Calculated properties

compound, space group, functional, remark, result, measured
IrSi3, P63mc, DFT (PBEsol), -, a 4.745 angstrom; unit cell dimension c 6.292 angstrom, "a = 4.35, c = 6.63 Å (hexagonal)"
wurtz-stannite AgCd2GaS4, -, r²SCANh, -, a 8.176 angstrom; length of lattice vector b 6.922 angstrom; unit cell dimension c 6.622 angstrom, "a = 8.139, b = 6.939, c = 6.601 Å (on the paper's own axes)"
ZnAs2, "P2_1/c, #14", r²SCAN-L, -, a 9.337 angstrom; length of lattice vector b 7.746 angstrom; unit cell dimension c 8.078 angstrom; lattice angle β 102.49 degrees, "a = 9.287, b = 7.691, c = 8.01 Å (X-ray diffraction, on the paper's own axes)"
tolbachite (CuCl2), -, B3LYP, it relaxed far from the starting structure, a 8.468 angstrom; length of lattice vector b 3.334 angstrom; unit cell dimension c 10.668 angstrom; lattice angle β 114.59 degrees, "a = 6.897, b = 3.296, c = 6.816 Å (monoclinic layered, 293 K, x-ray powder diffraction, on the paper's own axes)"